Simulation summary

Compound & Symmetry & System & Theory & Remark & Computed VBM–CBM gap [eV] & lab value \\
\hline
MgNbCo2 & - & (110) film, about 9 Å thick & HSE06 & - & 0.00 & - \\
Ga2AlInTeSeS2 & Cm & - & HSE06+D3(BJ) & - & 1.65 & - \\
tetragonal InK₃Br₄ & I4/mmm & - & HSE06 & - & 3.19 & - \\
monoclinic Pb₅SSe₃Te & Cm & - & HSE06 & - & 0.88 & - \\
hexagonal Au₃Co₂Ti₃ (101̄0) & P6̄2m & 5.9 Å film & r2SCAN & - & 0.00 & - \\
Sb2Se3 & P-3m1 & - & N12-SX & - & 0.62 & Sb2Se3 (orthorhombic, Pnma): band gap 1.2 eV \\
cubic InNiRhMg (110) & F4̄3m & 4.4 Å film & LDA & - & 0.00 & - \\
tetragonal Pt₄IrSc₅ (110) & P4/mmm & 9.3 Å film & HSE06 & - & 0.00 & - \\
tetragonal MoTa₄ (101) & I4/mmm & 9.5 Å film & r2SCAN & - & 0.00 & - \\
rhombohedral Ba₂SeTe (112̄0) & R3̄m & 19.0 Å film & HSE06 & - & 2.22 & - \\
monoclinic Co₆CrMnSc₄ & C2/m & - & BEEF-vdW & - & 0.00 & - \\
HfNb2TiO8 & Imm2 & - & HSE06 & - & 0.00 & - \\
zircon-type CrNdO₄ & - & - & HSE06 & - & 0.00 & - \\
rhombohedral AcNaPo₂ (112̄0) & R3̄m & 9.6 Å film & HSE03 & - & 1.82 & - \\
SrInSn4 & Immm & - & r2SCAN-L & - & 0.00 & - \\
tetragonal Pd₃Pt₄Ir (100) & I4/mmm & 7.8 Å film & HSE06 & - & 0.00 & - \\
Rh4Ni5 & - & (100) film, about 8 Å thick ({110} on the underlying cubic axes), with Pt for the outermost Ni & HSE06 & - & 0.00 & - \\
rhombohedral AlZnAg₂Y₄ (101̄0) & R3̄m & 5.8 Å film & HSE06 & - & 0.00 & - \\
rhombohedral InZrSeS (112̄0) & R3m & 5.4 Å film & r2SCAN & - & 0.00 & - \\
rhombohedral NiHfSi & R3̄m & - & HSE06 & - & 0.34 & - \\
AsP & P3m1 & sheet, 2 layers & HISS & - & 1.87 & bulk P0.5As0.5 (alloy, Cmce): band gap 0.26 eV (absorption edge from polarised infrared reflection) \\
orthorhombic PtIr₂ & Cmcm & - & HSE06 & - & 0.00 & - \\
hexagonal Sn₃Mg₆Sr₂ (101̄0) & P6̄2m & 7.5 Å film & HSE06 & - & 0.00 & - \\
orthorhombic Al₂Fe₃ (100) & Fdd2 & 6.4 Å film & HSE06 & - & 0.00 & - \\
orthorhombic CdZn₂Te₃ (100) & Cmc2₁ & 19.7 Å film & SG4 & - & 1.38 & - \\
Cs2AuCuSe2 & C2/m & (010) surface, 10.8 Å film & HSE06 & - & 1.82 & - \\
monoclinic CrRbI₃ (100) & C2/m & 13.6 Å film & HSE06 & doubtful: the cell's symmetry or starting geometry may have kept it from a lower structure & 1.46 & - \\
rhombohedral Li₅NaO₆ & R32 & - & HSE06 & - & 4.12 & - \\
ScAu5 & P-62m & (10-10) surface, 17.3 Å film & HSE06 & - & 0.00 & - \\
Rb2NiSb2 & - & (100) film, about 7 Å thick (on the ordered crystal's own axes), with Bi for the outermost Sb & HSE12 & - & 1.20 & - \\
ZrNbO4 & C2/m & (001) surface, 12.8 Å film & r2SCAN & doubtful: a missing or small moment may come from starting with too little spin, or none & 0.00 & - \\
sellaite (MgF₂) & - & (110) slab, 9.8 Å film & AM05 & - & 5.72 & bulk MgF2 (P42/mnm): band gap 12.2 eV \\